First-principles data

HSEsol run on Au3K3Sb2 in R-3m finished: theoretical electronic band gap = 1.39 eV
r2SCAN+rVV10 run on NbAg3Se4 in P-43m finished: theoretical electronic band gap = 1.57 eV
r2SCANh run on BaSb2O6 in P-31m finished: theoretical electronic band gap = 4.75 eV
vdW-DF3-opt2 run on HfHg2I6 in R-3 finished: theoretical electronic band gap = 1.57 eV
r²SCAN run on SnZr3H in Pm-3m finished: theoretical electronic band gap = 0.00 eV
HSE06 run on CdGeN2 in I-42d finished: theoretical electronic band gap = 2.06 eV
r2SCANh run on CuMnO(PO4) in C2/c finished: theoretical electronic band gap = 1.51 eV
HSE06 run on Tl2O in P42/nmc finished: theoretical electronic band gap = 0.71 eV
HSE06 run on CdRb3F5 in P4/mmm finished: theoretical electronic band gap = 5.83 eV
r²SCAN run on Pd2LaAs2 in P4/mmm finished: theoretical electronic band gap = 0.00 eV [expt.: Pd2LaAs2 (collapsed 122 structure): band gap 0 eV (a metal, no gap)]
HSE06 run on BeMgBaP2 in P3m1 finished: theoretical electronic band gap = 1.48 eV
HSE06 run on KGeBr3 in P21/m finished: theoretical electronic band gap = 3.83 eV
r²SCAN run on CdHf3 in Pm-3n finished: theoretical electronic band gap = 0.00 eV
GGA-PBE run on CrF3·H2O in Cmcm finished: theoretical electronic band gap = 1.72 eV
HSE06 run on Tm2SeS2 in C2 (remark: 4f levels left out) finished: theoretical electronic band gap = 3.13 eV
r2SCAN+rVV10 run on InRbCs2Cl6 in R3 finished: theoretical electronic band gap = 4.48 eV
r²SCAN run on MgLi2S2 in Cm finished: theoretical electronic band gap = 4.02 eV
GGA-PBE run on TaCsSe3 in P63mc finished: theoretical electronic band gap = 0.14 eV
HSE06 run on SnKSb in P63mc finished: theoretical electronic band gap = 0.78 eV [expt.: optical gap 0.54 eV (from a Tauc plot for an indirect gap, at an unstated temperature, by diffuse reflectance)]
HSE06 run on MgY4O4Se3 in R-3m finished: theoretical electronic band gap = 3.23 eV
HSE06 run on Hf3Li2O7 in P21/m finished: theoretical electronic band gap = 6.03 eV
r2SCANh run on CuBS2 in P-4m2 finished: theoretical electronic band gap = 1.56 eV [expt.: CuBS2 (I-42d): optical gap 3.61 eV (at an unstated temperature, by diffuse reflectance, on a powder)]
r²SCAN run on BeTa3ScC4 in P3m1 finished: theoretical electronic band gap = 0.00 eV
r²SCAN run on Sn8Ni9CoTi8 in P-42m finished: theoretical electronic band gap = 0.00 eV